DFT results

Crystal & Symmetry & Method & Bulk modulus [GPa] & measured \\
\hline
orthorhombic BiPt$_5$Y$_{10}$ & No. 41 & r2SCAN meta-GGA & 71 & - \\
rhombohedral Mo$_2$Ag$_6$O$_9$ & No. 166 & r2SCAN meta-GGA & 67 & - \\
monoclinic TiSrSiO$_5$ & No. 15 & r2SCAN meta-GGA & 140 & - \\
cubic FeNbAs & No. 216 & r2SCAN meta-GGA & 202 & - \\
monoclinic SnInNi$_3$S$_2$ & No. 12 & r2SCAN meta-GGA & 65 & - \\
orthorhombic Ru$_7$TiO$_{16}$ & No. 71 & r2SCAN meta-GGA & 262 & - \\
tetragonal Sr$_2$Cs$_3$F$_7$ & No. 139 & r2SCAN+rVV10 & 40 & - \\
tetragonal Al$_2$MgSiSb$_4$ & No. 82 & r2SCAN+rVV10 & 53 & - \\
Cd(OH)F & P63mc & r2SCAN+rVV10 & 53 & - \\
Fe6AlSn & P4/mmm & r2SCAN meta-GGA & 149 & - \\
cubic GaAgSc$_2$ & No. 225 & r2SCAN meta-GGA & 89 & - \\
orthorhombic PtPd$_2$Si & No. 62 & r2SCAN meta-GGA & 188 & - \\
3R-molybdenum ditelluride & No. 160 & r2SCAN+rVV10 & 39 & MoTe2 (P63/mmc): bulk modulus 39.4 GPa (by x-ray diffraction under pressure, on a powder) \\
orthorhombic BeZnSe$_2$ & No. 31 & r2SCAN meta-GGA & 71 & - \\
Hf2Ti2C3 & C2/m & r2SCAN meta-GGA & 193 & - \\
cubic VCa$_3$O$_4$ & No. 221 & r2SCAN+U & 127 & - \\